Simulation summary

Calculations on the point defect Ag_Cu in trigonal Al2Cu (#164) (1 out of 9) with DFT-r2SCAN yield a substitutional energy of 0.4 eV.
With DFT-PBEsol, we obtain for the (010) surface of RuIrGe2 (Pmn21) (5.9 Å film) a work function φ of 5.0 eV.
With PBE+D3(BJ), we obtain for monoclinic Se6Sn2Ti (#12) an atomic volume of 24 Å³ per atom.
Calculations on the (0001) surface of α-quartz O2Si (#154) (film thickness 7.3 Å) with PW91 yield an E_vac − E_CBM of 4.9 eV. Measurements on O2Si (amorphous) find an electron affinity of 0.9 eV (298 K).
With DFT-PBEsol, we obtain for SiGe5N8 (I-4) a G_VRH of 106.4 GPa, a Young's modulus (Voigt–Reuss–Hill average) of 271.8 GPa, a highest Γ-point phonon frequency of the simulation cell of 864.9 cm-1 and a mixing enthalpy with respect to I-43d Si3N4 and I-43d Ge3N4 of 3.091 meV/atom.
With DFT-PBE, we obtain for the point defect B_Ge (site 1 of 3) in monoclinic Ge3N8Si3 (#9) (1 out of 6) a lattice parameter a of 7.947 Å, a length of lattice vector b of 13.81 Å, a unit-cell parameter c of 5.727 Å, a ⟨d⟩ from the doped site to its 4 NNs of 1.631 Å and a per-atom volume change ΔV/V0 of -4.185 %.
With PET-OMat-S+D3(BJ) (machine-learned potential), we obtain for rhombohedral BiSbSeTe2 (#160) (remark: without LO-TO splitting) an ω_max(Γ) of 169 cm-1.
Calculations on the (101) surface of tetragonal As2BaCo2 (#139) (film thickness 7.4 Å) with DFT-PBEsol yield a magnetic moment of 0.0 μB per atom.
With DFT-PBE, we obtain for the (001) surface of tetragonal NaO2Tm (#141) (film thickness 10.3 Å) a calculated energy band gap of 0.3 eV.
Calculations on the (001) surface of tetragonal AgGeZr (#139) (film thickness 21.5 Å) with DFT-PBEsol yield an average nearest-neighbor distance ⟨dNN⟩ of 2.729 Å, a z_max − z_min of the slab's atomic positions of 18.97 Å and a closest atom–atom distance of 2.707 Å.
Calculations on a sheet of MoSe2 with PW91 yield an E_vac − E_CBM of 3.8 eV.
Calculations on the point defect V_Li^{0} (next to 4 N) in orthorhombic FeLi6N4Ni (#23) (24-atom cell, μi = μi(pure element)) with DFT (LDA) yield a ΔEf of 1.2 eV.
With DFT-r2SCAN, we obtain for the (100) surface of PdNiSi2 (Pmn21) (6.8 Å film) a density of states N(E) averaged over approximately EF ± 0.2 eV of 0.413 states/eV per atom.
Calculations on the (010) surface of HfMoP2 (Imm2) (6.8 Å film) with DFT-PBE yield a surface energy per unit area of 2.0 J m-2.
Calculations on the point defect Zn_Al in tetragonal Al2Ga3N5 (#119) (10% Zn substitution) with DFT-HSE06 yield a calculated maximum gap around the Fermi energy of 3.290 eV, a calculated electronic gap between occupied and empty levels of 0.000 eV, a total spin moment per cell of 0.995 μB and a largest on-site spin moment of 0.122 μB. Measurements on Al0.4Ga0.6N (alloy, wurtzite, P63mc) find a band gap of 4.22 eV (film, 295 K, optical transmission).
With PBE+D3(BJ), we obtain for the (11-20) surface of rhombohedral Cd5S3SeTe (#160) (film thickness 8.5 Å) a VBM depth below vacuum of 5.6 eV.
With WC, we obtain for a sheet of PdZrWS6 (Cm) (2 layers) a density of states N(E) averaged over approximately EF ± 0.2 eV of 0.191 states/eV per atom.
With HSEsol, we obtain for the (11-20) surface of CdHgZnTe3 (P3m1) (6.7 Å film) a calculated smallest valence-to-conduction band gap at the same k-point of 1.997 eV.
Calculations on a sheet of monoclinic As2Te3 (number of layers: 1) with SevenNet-l3i5+D3(BJ) (machine-learned potential) yield a cleaving energy of 0.4 J m-2.
Calculations on the (010) surface of demicheleite-(I) (BiIS) (film thickness 8.3 Å) with DFT-PBE yield a VBM depth below vacuum of 5.7 eV. In experiments on BiIS (Pnma), the ionisation energy is 6.1 eV (approximate; BiOI contamination observed on sample surface).
With DFT-PBEsol, we obtain for the point defect Si_P (next to 2 Cd and 2 Ta) in orthorhombic Cd2GaP4Ta (#25) (1 out of 16) a lattice parameter a of 3.895 Å, a length of lattice vector b of 7.970 Å, a unit-cell parameter c of 5.853 Å, a ⟨d⟩ from the doped site to its 4 NNs of 2.615 Å and a per-atom volume change ΔV/V0 of -1.014 %.
With DFT-r2SCAN, we obtain for orthorhombic B4Co2Mo (#71) an enthalpy of formation of -0.4 eV atom⁻¹.
Calculations on monoclinic AlGaHf5N2Zr (#8) with PET-MAD-S 1.6 (machine-learned potential) yield an atomic volume of 17 Å³ per atom.
With DFT-PBE, we obtain for trigonal SeTeZn2 (#156) an incompressibility of 48 GPa.